{"formula": "Cs3Na3P2", "sg": "#156", "xc": "r²SCAN", "remark": "doubtful: the gap is so narrow that the bands may be inverted", "hole eff. mass (directional harmonic avg.) [mₑ]": 3.596}
{"formula": "Ag2HgSnS2Se2", "sg": "#38", "xc": "r²SCAN", "ΔHf [eV per atom]": -0.29}
{"formula": "TiCu2Al", "sg": "#194", "lab value": "TiCu2Al (Fm-3m): volume 13.66 Å³/atom (diffraction)", "xc": "PET-OMat-S (machine-learned potential)", "volume [Å3/atom]": 14.1}
{"formula": "Ta2Nb2C5", "sg": "Cm", "case": "-1.2% biaxial strain in the (001) plane", "xc": "GGA-PBEsol", "N(E) within ~0.2 eV of EF [states/eV per atom]": 0.402, "strain energy Es [meV per atom]": 6.823, "mean in-plane stress (negative in compression) [GPa]": -7.201}
{"formula": "FeCoMnNi", "sg": "#10", "lab value": "FeCoMnNi (fcc, Fm-3m): saturation moment per atom 0.19 μB (as-cast, not at 0 K)", "xc": "DFT-LDA", "remark": "not the ground state", "net spin moment [Bohr magnetons per atom]": 0.88}
{"formula": "MoCoSi", "sg": "#216", "xc": "r²SCAN", "N(E) within ~0.2 eV of EF [states/eV per atom]": 1.024, "⟨vF⟩ [10⁵ m/s]": 1.957, "spin polarization around the Fermi energy [%]": 85.40, "largest local spin magnetic moment μ_spin [μ_B]": 0.494}
{"formula": "AuCuIn2Se2Te2", "sg": "#5", "xc": "PET-OMAD-S+D3(BJ) (machine-learned potential)", "remark": "without LO-TO splitting", "highest phonon wavenumber at q = 0 (without LO–TO splitting) [cm^-1]": 209}
{"formula": "C14H8N2", "sg": "#4", "case": "at p = 1.5 GPa", "lab value": "C14H8N2 (P21): a = 3.78, b = 11.368, c = 12.089 Å (single crystal, 173 K, single-crystal diffraction, on the paper's own axes)", "xc": "r2SCAN+D3(BJ)", "remark": "doubtful: this method may have relaxed the cell to another structure than the given one", "unit-cell parameter c [Å]": 11.05, "mass density [g/cc]": 1.528}